DFT results

Task: estimate the HSE06 result for the (110) surface of NaBa2RuO6 (Fm-3m) (5.8 Å film).
Answer: ionisation energy 5.59 eV

Task: estimate the r2SCAN result for a neutral Si-on-Ru antisite (site 3 of 5) in Ru4Ge3Si3 (C2) (40-atom cell).
Answer: mean outward displacement of first-shell atoms from the defect site 0.106 Å and maximum displacement of a host atom from its unrelaxed position 0.817 Å

Task: estimate the PBEsol result for tetragonal TaNiAl2 (P4/mmm).
Answer: lowest zone-center optical phonon frequency (negative if imaginary) 128.8 1/cm

Task: estimate the r2SCAN result for the V_As^0 defect (site 2 of 4) in orthorhombic In5GaAs4Sb2 (Pmm2) (24-atom cell, from the pure elements).
Answer: formation energy 2.76 eV

Q: What does PBEsol give for a (010) slab of monoclinic Ta2Se3 (P21/m) (6.7 Å film)?
A: The surface energy is 1.00 J m-2.

Q: What does vdW-DF-cx give for trigonal Pd2NiTe6 (P-31m) (remark: doubtful: it includes the strain energy of another functional's geometry)?
A: The ΔH_f is -0.30 eV/atom.

Task: estimate the MACE-MPA-0 (machine-learned potential) result for Ti2TaRh3 (P4/mmm).
Answer: ΔH_f -0.66 eV/atom

Task: estimate the HSE06 result for triclinic PdSi3P2 (P1).
Answer: theoretical band gap E_g 0.34 eV

Task: estimate the r2SCAN result for orthorhombic Pb8Se5STe2 (F222) (remark: doubtful: the cell's symmetry or starting geometry may have kept it from a lower structure).
Answer: alloy formation enthalpy from the Fmmm parent compounds Pb4Se3Te and Pb4S3Te 3.372 meV per atom

Task: estimate the HSE06 result for a (11-20) slab of rhombohedral Mg2Pb3S4Se (R-3m) (6.0 Å film).
Answer: ⟨d_NN⟩ 2.591 Å, extent of the slab's atomic coordinates along the surface normal 4.851 Å and closest atom–atom distance 2.384 Å

Q: What does rMS-RPBEl give for orthorhombic CaMg2CdTe3Se (Immm)?
A: The V/N is 27.8 A^3/atom.

Q: What does r2SCAN give for Ti6VSb2 (P-62m)?
A: The lattice parameter a is 7.280 Å and the c lattice constant is 3.514 Å.

Task: estimate the r2SCAN+rVV10 result for the Au_Cd defect (site 4 of 7) in rhombohedral Cd7Se2Te5 (R3m) (1 in 21) (remark: doubtful: the moment doesn't fit the electron count, so bands are partly filled on this k-mesh).
Answer: net spin magnetization integrated over the cell 0.559 μ_B and highest spin magnetic moment among all atomic sites 0.100 μ_B

Q: What does rev-vdW-DF2 give for the Ru_Pt defect (site 1 of 3) in tetragonal Pt3Al (P4/mbm) (1 in 24) (remark: doubtful: it includes the strain energy of another functional's geometry)?
A: The substitutional energy is 1.20 eV.

Task: estimate the MACE-MPA-0 (machine-learned potential) result for the Li_i^0 defect in tetragonal Cu2MnSiSe4 (I-42m) (32-atom cell, from the pure elements).
Answer: formation energy -0.81 eV

Task: estimate the BEEF-vdW result for a (100) slab of tetragonal Mg7Sn (I4/mmm) (11.2 Å film).
Answer: theoretical band gap E_g 0.00 eV

Task: estimate the HSE06 result for orthorhombic Ba2Cu2SO3 (Fmmm).
Answer: v_t (polycrystal) 2.689 km s⁻¹ and Debye temperature from elastic wave velocities 343.3 K

Task: estimate the N12 result for a vanadium substitutional on Ga in SC16 GaAs (Pa-3) (1 in 16) (remark: doubtful: it includes the strain energy of another functional's geometry).
Answer: substitutional energy 1.23 eV

Task: estimate the HSE06 result for a (11-20) slab of trigonal TlCrVI6 (P312) (14.2 Å film).
Answer: highest spin magnetic moment among all atomic sites 3.675 μ_B

Q: What does optB88-vdW give for a (101) film of Ca3W2N6 (about 8 Å thick (on the ordered crystal's own axes), with P for the outermost N)?
A: The E_vac − E_CBM is 4.55 eV.

Task: estimate the LDA result for a (001) slab of cubic SnO2 (Fd-3m) (6.7 Å film).
Answer: ionisation energy 6.72 eV
In experiments on SnO2 (rutile, P42/mnm), the ionisation energy is 8.5 eV.

Task: estimate the PBEsol result for Y2TaNbO8 (P2).
Answer: isotropic shear modulus μ (Hill approximation) 72.55 GPa, polycrystalline Young's modulus (Hill) 189.0 GPa, maximum zone-centre phonon frequency ω_max of the modelled cell 799.5 1/cm, Poisson's ratio from the Hill-averaged bulk and shear moduli 0.303, v_L (polycrystal) 6.208 km s⁻¹ and v_t (polycrystal) 3.303 km s⁻¹

Q: What does r2SCAN give for Al2AsSb (Fdd2)?
A: The V/N is 26.0 A^3/atom.

Task: estimate the MACE-MPA-0 (machine-learned potential) result for a (100) slab of orthorhombic InAu2Sb (Pmmn) (8.8 Å film).
Answer: surface energy 0.52 J m-2

Q: What does DD-r2SCANH give for the Ag_Zr defect in tetragonal ZrO2 (6.25% Ag)?
A: The theoretical max. energy gap near E_F is 3.476 eV, the theoretical gap between the highest occupied and lowest unoccupied levels is 1.836 eV, the net spin magnetization integrated over the cell is 1 μ_B and the highest spin magnetic moment among all atomic sites is 0.288 μ_B.
As measured, undoped ZrO2 (tetragonal, P42/nmc) has a band gap of 5.8 eV.

Task: estimate the rev-vdW-DF2 result for a (001) film of Pd2Au5Ag2 (about 8 Å thick (on the ordered crystal's own axes), with Cu for the outermost Au) (remark: doubtful).
Answer: D(E) averaged from about 0.2 eV below to about 0.2 eV above E_F 0.285 states/eV per atom

Q: What does r2SCAN give for the V_Al^0 defect (site 2 of 4) in triclinic Ga3Al4As2Sb5 (P1) (28-atom cell, from the pure elements)?
A: The formation energy is 2.75 eV.

Q: What does optPBE-vdW give for the Sn_Tl defect in monoclinic Na2TlFeO4 (P2/m) (1 in 4) (remark: doubtful)?
A: The net spin magnetization integrated over the cell is 0.001 μ_B and the highest spin magnetic moment among all atomic sites is 3.829 μ_B.

Q: What does r2SCAN give for the Pt_Ge defect in C11b MoGe2 (1 in 18)?
A: The lattice parameter a is 3.313 Å, the c lattice constant is 8.284 Å, the mean dopant-site bond length (CN = 10) is 2.718 Å and the ΔV/V (per-atom volumes) is 0.751 %.

Task: estimate the PBEsol result for ZrCoSi (Pnma).
Answer: ΔH_f -0.94 eV/atom

Task: estimate the LDA result for the Ga_Cd defect in rhombohedral CdSnO3 (R32) (1 in 6).
Answer: theoretical gap between the highest occupied and lowest unoccupied levels 0.000 eV

Q: What does r2SCAN give for SrPbPt2F12 (R-3m)?
A: The hole eff. mass (directional harmonic avg.) is 2.142 m₀ and the alloy formation enthalpy from the R-3m parent compounds PbPtF6 and SrPtF6 is -0.027 meV per atom.